Computed values

Crystal; Space group; Case; Method; Remark; Calculated band gap Eg [eV]; experimental value
Au2Th; P6/mmm; pressure: 3 GPa; rSCAN; -; 0.0; -
NiTiSi; P-62m; -; GGA-PBEsol; -; 0.0; -
rock salt CrN; -; -; RPBE; not the ground state; 0.0; -
Al3InN4; P3m1; pressure: 8 GPa; HSE; -; 2.7; -
rhombohedral KNbO3; R3m; started as R3m; vdW-DF-C09; -; 2.1; -
Zr2TiSnS8; C2/m; +2.4% biaxial strain in the (100) plane; LDA; -; 0.0; -
TiHfSrBaO6; F-43m; -; GGA-PBEsol; -; 2.5; -
ZnCuO2; F-43m; -; LDA; -; 0.0; -
rock salt SrTe; Fm-3m; +2% axial strain in the [111] direction; PBE0@PBE; -; 3.2; unstrained SrTe (Fm-3m): smallest direct gap 3.6 eV (optical spectroscopy)
Pb5Se3Te2; C2/m; -2.4% biaxial strain in the (0001) plane, other dimensions held; r2SCAN0; -; 1.3; -
Ti2Sc2O7; C2/m; -; vdW-DF2; -; 3.5; -
NaGaSeTe; P63mc; -; PBE+D3(BJ); -; 0.0; -